| Crystal | Space group | Case | Theory | Remark | Highest-frequency Γ mode without LO–TO splitting [cm-1] | measured |
|---|---|---|---|---|---|---|
| tetragonal Pd5Sn7 | #107 | - | hybrid DFT (HSE06) | without LO-TO splitting | 203 | - |
| hexagonal TiTaAlN | #187 | - | PET-MAD-S 1.6 (machine-learned potential) | without LO-TO splitting | 520 | - |
| cubic Sc6Ga2C | #225 | - | DFT-PBEsol | without LO-TO splitting | 555 | - |
| monoclinic Ta2O5 (tantala) | #12 | +2% biaxial strain in the (100) plane, other dimensions held | DFT (r2SCAN) | without LO-TO splitting | 962 | - |
| orthorhombic CuRh3Al4 | #47 | - | hybrid DFT (HSE06) | without LO-TO splitting | 340 | - |
| Be4SeTe3 | P-4m2 | - | GFN1-xTB (tight binding) | without LO-TO splitting | 665 | - |
| tetragonal Zn2GeO4 (zinc germanate) | #121 | on the lattice of Zn2SiO4 | DFT (r2SCAN) | without LO-TO splitting | 778 | unstrained Zn2GeO4 (R-3): highest zone-centre phonon = 802 cm⁻¹ (micro-Raman) |
| TaSnSe2 | P-6m2 | -1.5% uniaxial strain along [1-100] | DFT-PBEsol | without LO-TO splitting | 284 | - |
| low-pressure magnesium boron nitride | - | -0.5% biaxial strain in the (11-20) plane | DFT-PBEsol | without LO-TO splitting | 1816 | - |
| rhombohedral MgAcGeBr | #166 | at 1.5 GPa | rVV10 | without LO-TO splitting | 265 | - |
| monoclinic AgHfNbO5 | #15 | - | HISS | without LO-TO splitting | 958 | - |
| L21 TiFe2Sn | - | - | BEEF-vdW | without LO-TO splitting | 262 | - |